First-principles data

Formula; Symmetry; System; Functional; Result; experiment
LaGaAl; P-6m2, hexagonal; -; HSE; "average DOS within approximately ±0.2 eV of the Fermi level 0.432 states/eV per atom; average electron speed at the Fermi level 5.971 10⁵ m/s; Hill-averaged shear modulus G_H 56.11 GPa; aggregate Young's modulus Y (VRH) 132.1 GPa; elastic constant C11 162.5 GPa; elastic constant C12 37.16 GPa"; -
InScGe2O7; C2, monoclinic; -; r2SCAN+D3(BJ); "average ε_∞ 3.583; directionally averaged long-wavelength refractive index 1.893"; -
BaEu4Na; P4/mmm; -; GGA-PBEsol; "average DOS within approximately ±0.2 eV of the Fermi level 1.735 states/eV per atom; spin polarisation in the vicinity of the Fermi level 41.82 %; Hill-averaged shear modulus G_H 8.23 GPa; aggregate Young's modulus Y (VRH) 20.37 GPa; elastic constant C11 26.94 GPa; elastic constant C12 1.80 GPa"; -
α-Sn; Fd-3m, cubic; biaxially strained by +1.2% in the (001) plane; GFN1-xTB (tight binding); V/N 34.7 Å³/atom; unstrained Sn (Fd-3m): volume = 34.19 Å³/atom (diffraction)
LiAg3I4; I-42m; -; GFN1-xTB (tight binding); wavenumber of the lowest-lying optical phonon at the Brillouin zone centre (negative if imaginary) 45.71 cm-1; -
PbHg2ZnSe4; Pm, monoclinic; -; GGA-PBEsol; V/N 27.8 Å³/atom; -
RuAl3; Pm-3n; -; r²SCAN; V/N 14.4 Å³/atom; -
Tl2ICl; Amm2, orthorhombic; -; rVV10; wavenumber of the lowest-lying optical phonon at the Brillouin zone centre (negative if imaginary) 12.30 cm-1; -
MgTiGa2; P4/mmm, tetragonal; -; MACE-MPA-0 (machine-learned potential); formation energy from the elements -0.34 eV/atom; -
L10 CoPt; P4/mmm, tetragonal; -1% axial strain in the [001] direction; SevenNet-l3i5 (machine-learned potential); "strain energy per atom 0.697 meV per atom; stress along the uniaxial loading direction (positive for tension) -1.626 GPa"; -
HfCuSn; P63mc, hexagonal; -; r2SCAN+SOC; formation energy from the elements -0.29 eV/atom; -
Ir3WO8; Immm, orthorhombic; -; r²SCAN; V/N 10.9 Å³/atom; -